formula	symmetry	case	experiment	method	remark	result
wurtzite InN	P6₃mc	(112̄0) surface plane, film thickness 5.4 Å	InN (P63mc): electron affinity = 5.8 eV (approximate value)	DFT (PBE)	-	electron affinity 4.81 eV
PdNiGe₂	Pmn2₁	(100) surface plane, film thickness 5.4 Å	-	r2SCAN meta-GGA	-	density of states within about 0.2 eV of the Fermi level 0.430 states/eV per atom
Pt₄Ni₄Ge₃Si₅	Pm	Co_Ni center (next to 4 Pt and 6 Si), 1 of 8 replaced	-	DFT (PBEsol)	-	density of states within about 0.4 eV of the Fermi level 0.275 states/eV per atom
Sn₉Si₃O₁₆	C222	V_Sn⁰ center (site 2 of 3), 28-atom host supercell, chemical potentials taken from the elemental phases	-	r2SCAN+rVV10	doubtful: it includes the strain energy of another functional's geometry	formation energy 3.43 eV
NbMo	Pm3̄m	(110) surface plane, film thickness 6.8 Å	-	DFT (PBEsol)	doubtful: it includes the strain energy of another functional's geometry	surface energy 2.98 J/m2
SiS₂O₆	P2₁/c	-	-	SevenNet-l3i5 (machine-learned potential)	-	formation energy -1.49 eV/atom
Ga₃Al₂P₂As₃	R3m	-	-	PBE+D3	doubtful: it includes the strain energy of another functional's geometry	formation energy -0.48 eV/atom
SrPbTi₂O₆	Amm2	V_O⁰ center (site 2 of 4), 30-atom host supercell, chemical potentials taken from the elemental phases	-	DFT (PBE)	doubtful: it includes the strain energy of another functional's geometry	formation energy 4.62 eV
RbLaS2	R-3m	neutral S vacancy, 28-atom cell, from the pure elements	-	r2SCAN meta-GGA	doubtful: it includes the strain energy of another functional's geometry	formation energy 5.32 eV
Si₂CO₂	-	atomically thin sheet	-	DFT (PBE)	-	ionization energy 7.08 eV
InBP₂	P3m1	(112̄0) surface plane, film thickness 7.3 Å	-	DFT (PBE)	-	surface energy 0.01 J/m2
NiSi₂P₃	Imm2	(010) surface plane, film thickness 11.1 Å	-	DFT (PBEsol)	-	surface energy 0.94 J/m2
InAlPAs	R3m	V_In⁰ center, periodic cell with 28 atoms	-	HSEsol	-	calculated widest gap near the Fermi level 0.592 eV; calculated gap between filled and empty levels 0.000 eV; net spin moment of the cell 1 μB; largest spin moment on one atom 0.108 μB
CdHg₄S₅	Imm2	(100) surface plane, film thickness 4.2 Å	-	DFT (PBEsol)	-	ionization energy 5.59 eV
Zn₅S₂SeTe₂	Imm2	(010) surface plane, film thickness 8.2 Å	-	DFT (PBE)	-	ionization energy 5.17 eV
MgZnO₂	R3m	(112̄0) surface plane, film thickness 8.1 Å	-	PBE+D3(BJ)	-	electron affinity 3.13 eV
rock-salt LuBi	Fm-3m	(001) surface, 12.5 Å film	-	MACE-MPA-0 (machine-learned potential)	-	surface energy 0.42 J/m2
Ge3Si3N8	R3	neutral N vacancy (next to 2 Ge and 1 Si), 28-atom cell	-	vdW-DF-cx	doubtful: the moment doesn't fit the electron count, so bands are partly filled on this k-mesh	net spin moment of the cell 0.824 μB; largest spin moment on one atom 0.151 μB
CdZnS₂	P6₃mc	(101̄0) surface plane, film thickness 3.5 Å	-	DFT (PBE)	-	calculated smallest direct gap 1.997 eV
MgCd₃Zn₄O₈	P3m1	V_O⁰ center (next to 3 Cd and 1 Zn), periodic cell with 32 atoms	-	DFT (PBEsol)	-	mean outward shift of the defect site's first shell of neighbours -0.252 Å; largest shift of a host atom 0.308 Å
GeBi2Te4	R3m	-	GeBi2Te4 (R-3m): volume = 29.61 Å³/atom (diffraction)	DFT-LDA	-	volume 31.0 Å³/atom
rocksalt ScS	Fm3̄m	-	-	SCAN	-	density of states within about 0.2 eV of the Fermi level 0.486 states/eV per atom; mean Fermi velocity 7.842 10⁵ m/s
W₇Ta	P4̄m2	-	-	r2SCAN meta-GGA	-	density of states within about 0.4 eV of the Fermi level 0.436 states/eV per atom
Sb₂Te₃	Pnma	atomically thin sheet, 2-layer slab	-	PBE+D3(BJ)	-	mean distance to the nearest neighbour 2.903 Å; height between the outermost atoms 12.64 Å; mean spacing of the layers 6.694 Å